{"formula": "Sb4Te3", "sg": "R-3m", "case": "-1.5% uniaxial strain along [11-20]", "xc": "r2SCAN+D4", "computed Eg [eV]": 0.00}
{"formula": "Bi2 Cl1 S4 Y1", "sg": "C2/m", "case": "at 1.5 GPa", "xc": "DFT (PBEsol)", "hole conductivity effective mass (directional harmonic mean) [mₑ]": 0.692}
{"formula": "S6 Sn1 Ta1 V1", "sg": "P312", "xc": "rev-vdW-DF2", "a-axis length [Å]": 6.150, "unit-cell parameter c [Å]": 5.612, "calculated density [g/cc]": 4.904, "average nearest-neighbor distance ⟨dNN⟩ [Å]": 2.438}
{"formula": "Al7 Pd2 Y3", "sg": "R-3m", "case": "+1% uniaxial strain along [0001]", "xc": "r2SCAN meta-GGA", "a-axis length [Å]": 5.471, "unit-cell parameter c [Å]": 26.22, "calculated density [g/cc]": 4.899, "average nearest-neighbor distance ⟨dNN⟩ [Å]": 2.751, "minimum first-shell distance around Pd [Å]": 2.578, "distance from palladium to the furthest atom in its first coordination sphere [Å]": 2.635}
{"formula": "Co2 Pd1 Pt1 Si2", "sg": "P-4m2", "xc": "HSE06 hybrid DFT", "V/N [A^3/atom]": 13.4}
{"formula": "Ru3GaGe2", "sg": "P-6m2", "xc": "r2SCAN meta-GGA", "density of electronic states g(E) within roughly 0.4 eV on either side of the Fermi level [states/eV per atom]": 1.142, "energy measured from that of the P6/mmm ordering with an unlike-pair fraction of 60% [meV/atom]": 88.23}
{"formula": "Cl3 Cs2 Hf1 I3", "sg": "Fmm2", "xc": "SevenNet-l3i5+D3(BJ) (machine-learned potential)", "remark": "without LO-TO splitting", "ω_max(Γ) [1/cm]": 290}
{"formula": "Ge2 In2 N1 Y2", "sg": "I4/mmm", "xc": "DFT (PBEsol)", "density of electronic states g(E) within roughly 0.2 eV on either side of the Fermi level [states/eV per atom]": 0.377}
{"formula": "In1 O3 Sn1", "sg": "P-31m", "case": "-2.4% biaxial strain in the (0001) plane, other dimensions held", "xc": "HSE06 hybrid DFT", "computed Eg [eV]": 2.58}
{"formula": "C40 TiSi2", "sg": "P6222", "case": "+1% uniaxial strain along [1-100]", "xc": "DFT (PBEsol)", "density of electronic states g(E) within roughly 0.2 eV on either side of the Fermi level [states/eV per atom]": 0.401, "strain energy per atom [meV/atom]": 1.405, "axial stress under uniaxial loading (tensile positive) [GPa]": 3.148}
{"formula": "Ba1 Cu2 O2", "sg": "I41/amd", "case": "-3% biaxial strain in the (110) plane", "xc": "PET-OMAD-S (machine-learned potential)", "V/N [A^3/atom]": 15.9, "measured": "unstrained Ba1 Cu2 O2 (I41/amd): volume = 16.48 Å³/atom (diffraction)"}
{"formula": "La2 Li1 O6 Ru1", "sg": "C2/m", "case": "-2.4% biaxial strain in the (001) plane", "xc": "DFT (PBEsol)", "magnetic moment [μB per atom]": 0.30}
{"formula": "O8 Si2 Sn1 Zn3", "sg": "C2/m", "xc": "HSE06 hybrid DFT", "R at 589 nm [%]": 9.515, "n at 589 nm": 1.892, "optical extinction coefficient at a wavelength of 589 nm": 0.000, "n at 193 nm": 1.887, "optical extinction coefficient at a wavelength of 193 nm": 0.480}
{"formula": "Ag2 Se1 Sr1 Te1", "sg": "P3m1", "xc": "r2SCAN-L", "hole conductivity effective mass (directional harmonic mean) [mₑ]": 0.297}
{"formula": "Co1 Ir1 Rh1 V1", "sg": "Pmmm", "xc": "HSE06 hybrid DFT", "computed Eg [eV]": 0.00}
{"formula": "MoW2Se3Te3", "sg": "P3m1", "xc": "r2SCAN meta-GGA", "density of electronic states g(E) within roughly 0.2 eV on either side of the Fermi level [states/eV per atom]": 0.337}